We ran r2SCAN on stolzite (lead tungstate) and found that its a-axis lattice constant is 5.482 angstrom and its c-axis lattice parameter is 12.029 angstrom. In the lab, PbWO4 (I41/a) shows a = 5.45, c = 12.03 Å (H0_4).
We ran HSE06 on rutile iridium oxide and found that its Ir spin magnetic moment ms is 0.00 μ_B.
We ran revPBE+D3 on cubic bismuth orthosilicate (I-43d) and found that its a-axis lattice constant is 10.303 angstrom. As measured, it has a = 10.3 Å (eulytite, neutron diffraction).
We ran revTPSS on hcp technetium and found that its rigidity modulus μ of the isotropic aggregate is 150 GPa, its aggregate Young's modulus is 389 GPa, its isotropic Poisson ratio ν is 0.301, its single-crystal elastic constant C11 is 533 GPa, its single-crystal elastic constant C12 is 254 GPa and its single-crystal elastic constant C13 is 193 GPa. Measurements on Tc (P63/mmc) find a shear modulus of 124 GPa (hcp, polycrystal, 78 K), a Young's modulus of 322 GPa (hcp) and a Poisson's ratio of 0.316 (hcp, polycrystal, 78 K).
When monoclinic AlVTe2O8 (P21/c) is calculated with vdW-DF-cx, the formation energy from the elements is -1.91 eV/atom.
We ran r²SCAN+D3 on GdPd3 (Pm-3m) and found that its formation energy from the elements is -0.87 eV/atom. In the lab, it shows a formation enthalpy of -319 kJ/mol (powder, direct synthesis calorimetry).
We ran BEEF-vdW on hexagonal Mo5Ge3 (P63/mcm) and found that its net magnetic moment μ is 0.00 Bohr magnetons per atom.
We ran SCAN on tetragonal Cr5B3 (I4/mcm) (remark: in its own antiferromagnetic order) and found that its net magnetic moment μ is 0.00 Bohr magnetons per atom.
We ran r²SCANh on rhombohedral antimony triiodide (R-3) (after r2SCAN+rVV10 structural relaxation) and found that its theoretical band gap is 2.70 eV. Experimentally, it has a band gap of 2.3 eV.
We ran LDA on wolframite indium niobate and found that its single-crystal elastic constant C33 is 291 GPa, its single-crystal elastic constant C44 is 69.3 GPa and its single-crystal elastic constant C66 is 68.4 GPa.
We ran BLYP on B35 iron germanide (remark: in its own antiferromagnetic order) and found that its net magnetic moment μ is 0.00 Bohr magnetons per atom. Measurements on FeGe (cubic B20, P213) find a saturation moment per atom of 0.5 μB.
When CdI2-type cobalt(II) bromide is calculated with optB88-vdW, the Co spin magnetic moment ms is 2.44 μ_B. In experiments on it, the ordered moment is 2.86 μB (for Co, 4.2 K).
We ran SCAN on ThCr2Si2-type BaPd2As2 (I4/mmm) and found that its a-axis lattice constant is 4.405 angstrom and its c-axis lattice parameter is 11.376 angstrom. Experimentally, it has a = 4.486, c = 10.315 Å (high-temperature form, ThCr2Si2 type).
We ran r2SCAN on magnesiochromite (magnesium chromite) and found that its formation energy from the elements is -2.64 eV/atom. In experiments on MgCr2O4 (Fd-3m), the formation enthalpy is -1784 kJ/mol (298.15 K, assessed experimental thermochemistry).
When L10 iron platinum is calculated with MS2, the cell volume per atom is 13.5 Å³/atom. As measured, it has a volume of 13.80 Å³/atom (diffraction).
We ran r²SCAN0 on orthorhombic CsGdZnTe3 (Cmcm) and found that its cell volume per atom is 37.4 Å³/atom. Experimentally, it has a volume of 35.98 Å³/atom (153 K, diffraction).
When orthorhombic gadolinium aluminate is calculated with BLYP (remark: of the electrons alone, at long wavelengths), the optical index n is 2.10 and the refractive index anisotropy (Δn) is 0.0303.
We ran PBEsol on Ca4LaO(BO3)3 (Cm) and found that its formation energy from the elements is -3.04 eV/atom.
We ran r²SCAN0 on In6S7 (P21/m) and found that its a-axis lattice constant is 9.127 angstrom, its b-axis lattice constant is 3.888 angstrom, its c-axis lattice parameter is 17.358 angstrom and its angle between the a and c axes is 101.91 degrees. When it is measured, a = 9.09, b = 3.887 Å (crystal structure determination, on the paper's own axes).
We ran revPBE on orthorhombic strontium thiogallate (Fddd) (remark: of the electrons alone, at long wavelengths) and found that its optical index n is 2.24 and its refractive index anisotropy (Δn) is 0.254.
When hexagonal barium manganite (P63mc) (using the r2SCAN+U-optimized structure) is calculated with G0W0@r²SCAN, the theoretical smallest valence-to-conduction band separation at the same k-point is 4.18 eV.
When cubic Au2HfAl (Fm-3m) is calculated with LAK, the cell volume per atom is 18.3 Å³/atom.
When tetragonal erbium phosphate is calculated with HSE06, the highest phonon frequency as q → 0 including the nonanalytic term is 1208 1/cm.
When B2 YIr (Pm-3m) (structure relaxed at the r²SCAN level) is calculated with RPA, the crystal cohesive energy is 6.60 eV/atom.
When hexagonal Mn2Mo3O8 (P63mc) is calculated with PBEsol, the formation energy from the elements is -1.83 eV/atom.
We ran LDA on triclinic FeGe(OH)6 (P1) and found that its compression modulus is 113 GPa. Experimentally, FeGe(OH)6 (tetragonal stottite, P42/n) has a bulk modulus of 78.4 GPa (single crystal, 300 K, high-pressure single-crystal X-ray diffraction).
We ran r²SCAN+D3 on orthorhombic holmium cobaltite and found that its formation energy from the elements is -2.70 eV/atom.
We ran vdW-DF3-opt2 on tetragonal CoGa3 (P42/mnm) and found that its a-axis lattice constant is 6.229 angstrom and its c-axis lattice parameter is 6.436 angstrom. As measured, CoGa3 (P42/mnm) has a = 6.242, c = 6.441 Å (powder X-ray diffraction with Si internal standard).
When double perovskite cesium sodium bismuth chloride is calculated with r²SCANh, the theoretical band gap is 4.78 eV. When it is measured, the optical gap is 3.1 eV (powder, diffuse reflectance).
When monoclinic boron carbide (Cm) is calculated with r²SCAN, Reuss's bound at 300 K, the compression modulus is 237 GPa. In experiments on B4C (R-3m), the bulk modulus is 234.9 GPa (ceramic, 298 K, ultrasonic).
When hexagonal GdAgGe (P-62m) is calculated with r2SCAN, the longitudinal sound speed is 4.20 km/s.
When fluorite-type strontium chloride is calculated with PBEsol, the theoretical smallest valence-to-conduction band separation at the same k-point is 5.35 eV. In the lab, it shows a band gap of 7.5 eV (Cl K and L2).